DFT results

At the LDA level, F substituting for N in pyrite-type GeN2 in Pa-3 (1 in 16) shows a calculated widest gap near the Fermi level of 2.194 eV and a calculated gap between filled and empty levels of 2.194 eV.
At the DD-r2SCANH level, a substitutional Cl impurity at the Br site (Cl$_\text{Br}$) (site 1 of 2) in CsYIn$_2$Br$_6$ in R3, No. 146 (1 in every 18 substituted) shows a calculated widest gap near the Fermi level of 4.612 eV and a calculated gap between filled and empty levels of 4.612 eV.
According to HSE06, a substitutional As impurity at the Si site (As$_\text{Si}$) in wurtz-stannite Cu$_2$HgSiSe$_4$ (1 in every 4 substituted) has a calculated widest gap near the Fermi level of 0.523 eV and a calculated gap between filled and empty levels of 0.000 eV.
At the HSE06 level, α-V2O5 in Pmmn (remark: doubtful: it relaxed to a cell whose proportions differ from the given one's by over 8%) shows a calculated widest gap near the Fermi level of 3.731 eV and a calculated gap between filled and empty levels of 3.731 eV. When V2O5 (Pmmn) is measured, the optical gap is 2.08 eV (orthorhombic Pmmn, powder, 300 K, UV-vis diffuse reflectance).
At the TM level, Mo substituting for Ta in TaCoSi in F-43m (1 in 8) (remark: doubtful: the moment doesn't fit the electron count, so bands are partly filled on this k-mesh) shows a calculated widest gap near the Fermi level of 0.975 eV and a calculated gap between filled and empty levels of 0.000 eV.
According to HSE06, a neutral Sc vacancy defect (Vac$_\text{Sc}$) (site 2 of 2) in LiSc$_2$NbO$_6$ in R3, No. 146 (cell size N$_{atoms}$ = 40) has a calculated widest gap near the Fermi level of 2.725 eV, a calculated gap between filled and empty levels of 2.310 eV, a net spin moment of the cell of 1 μB and a largest spin moment on one atom of 0.799 μB.
At the HSE06 level, a neutral S vacancy defect (Vac$_\text{S}$) in ordered HgS$_{0.5}$Se$_{0.5}$ in I$\bar{4}$2d, No. 122 (cell size N$_{atoms}$ = 32) shows a calculated widest gap near the Fermi level of 0.897 eV and a calculated gap between filled and empty levels of 0.897 eV.
At the HSE06 level, a substitutional Cu impurity at the Ge site (Cu$_\text{Ge}$) (4-fold site) in titanite-type CaGe$_2$O$_5$ in C2/c, No. 15 (1 in every 8 substituted) shows a calculated widest gap near the Fermi level of 2.152 eV, a calculated gap between filled and empty levels of 1.652 eV, a net spin moment of the cell of 3 μB and a largest spin moment on one atom of 1.012 μB.
At the M05 level, a neutral As vacancy defect (Vac$_\text{As}$) (site 3 of 4) in In$_4$Al$_3$As$_4$Sb$_3$ in Imm2, No. 44 (cell size N$_{atoms}$ = 28) (remark: doubtful: a missing or small moment may come from starting with too little spin, or none) shows a calculated widest gap near the Fermi level of 0.270 eV, a calculated gap between filled and empty levels of 0.000 eV, a net spin moment of the cell of 0.000 μB and a largest spin moment on one atom of 0.000 μB.
According to DD-r2SCANH, Pb$_3$Ga$_3$Ge$_2$SbO$_{14}$ in P321, No. 150 has a calculated widest gap near the Fermi level of 4.799 eV and a calculated gap between filled and empty levels of 4.799 eV.
At the HSE06 level, Cd substituting for Ti in Ruddlesden-Popper Sr2TiO4 in I4/mmm (1 in 5) shows a calculated widest gap near the Fermi level of 2.505 eV, a calculated gap between filled and empty levels of 0.756 eV, a net spin moment of the cell of 2 μB and a largest spin moment on one atom of 0.337 μB. In the lab, undoped Sr2TiO4 (I4/mmm) shows a band gap of 3.25 eV (powder, photoelectrochemical photocurrent spectrum).
At the mTASK level, altaite (PbTe) shows a calculated widest gap near the Fermi level of 1.768 eV and a calculated gap between filled and empty levels of 1.768 eV. In experiments on it, the band gap is 0.31 eV (direct).
According to r2SCAN, a neutral F vacancy (2-fold site) in CsMgTlF4 in I4mm (35-atom cell) has a calculated widest gap near the Fermi level of 3.657 eV and a calculated gap between filled and empty levels of 0.360 eV.
At the HSE06 level, a substitutional Cd impurity at the Ga site (Cd$_\text{Ga}$) (next to 1 Ga, 1 S and 2 Te) in a sheet of ordered GaTe$_{0.5}$S$_{0.5}$ (1 in every 16 substituted) shows a calculated widest gap near the Fermi level of 1.828 eV and a calculated gap between filled and empty levels of 0.000 eV.
According to PBE0-1/3, a substitutional Bi impurity at the Ga site (Bi$_\text{Ga}$) in TlSe-type In$_{0.5}$Ga$_{0.5}$Te in I4/mcm, No. 140 (1 in every 8 substituted) (remark: doubtful) has a calculated widest gap near the Fermi level of 1.068 eV and a calculated gap between filled and empty levels of 1.068 eV.
According to r2SCAN+rVV10, a neutral Te vacancy defect (Vac$_\text{Te}$) (site 3 of 3) in Cd$_3$SeTe$_2$ in P2, No. 3 (cell size N$_{atoms}$ = 24) has a calculated widest gap near the Fermi level of 1.270 eV and a calculated gap between filled and empty levels of 1.270 eV.
According to LDA, a neutral Br vacancy defect (Vac$_\text{Br}$) (site 3 of 3) in Li$_3$Tl$_2$Br$_5$ in C2/m, No. 12 (cell size N$_{atoms}$ = 30) (remark: doubtful: the moment doesn't fit the electron count, so bands are partly filled on this k-mesh) has a calculated widest gap near the Fermi level of 2.308 eV and a calculated gap between filled and empty levels of 0.000 eV.
According to sX-LDA, a substitutional O impurity at the N site (O$_\text{N}$) (site 1 of 2) in Ba$_2$CN$_2$BrI in Cm, No. 8 (1 in every 8 substituted) has a calculated widest gap near the Fermi level of 4.191 eV and a calculated gap between filled and empty levels of 0.000 eV.
According to HSE06, a substitutional Bi impurity at the Ta site (Bi$_\text{Ta}$) in orthorhombic LaTaO$_4$ (1 in every 4 substituted) has a calculated widest gap near the Fermi level of 3.984 eV and a calculated gap between filled and empty levels of 3.984 eV.
At the HSE06 level, Sb substituting for Se (next to 2 Cd and 2 Hg) in Cd2HgSe2Te in Cm (1 in 12) shows a calculated widest gap near the Fermi level of 0.576 eV and a calculated gap between filled and empty levels of 0.000 eV.
According to evGW0@PBEsol, CsMg3CdAs3 in Pmm2 has a calculated widest gap near the Fermi level of 1.542 eV and a calculated gap between filled and empty levels of 1.542 eV.
At the LDA level, SiO$_2$ in P1, No. 1 shows a calculated widest gap near the Fermi level of 5.628 eV and a calculated gap between filled and empty levels of 5.628 eV. Measurements on SiO2 (hexagonal, P3121) find a band gap of 8.9 eV (direct).
According to GW (G₀W₀@PBE), chalcopyrite CuGaTe$_2$ has a calculated widest gap near the Fermi level of 1.043 eV and a calculated gap between filled and empty levels of 1.043 eV. In experiments on CuGaTe2 (I-42d), the band gap is 1.23 eV (chalcopyrite).
According to r2SCAN+D3(BJ)-ATM, a substitutional C impurity at the N site (C$_\text{N}$) in AcZn$_2$PN$_4$ in I$\bar{4}$2m, No. 121 (1 in every 16 substituted) has a calculated widest gap near the Fermi level of 0.762 eV and a calculated gap between filled and empty levels of 0.461 eV.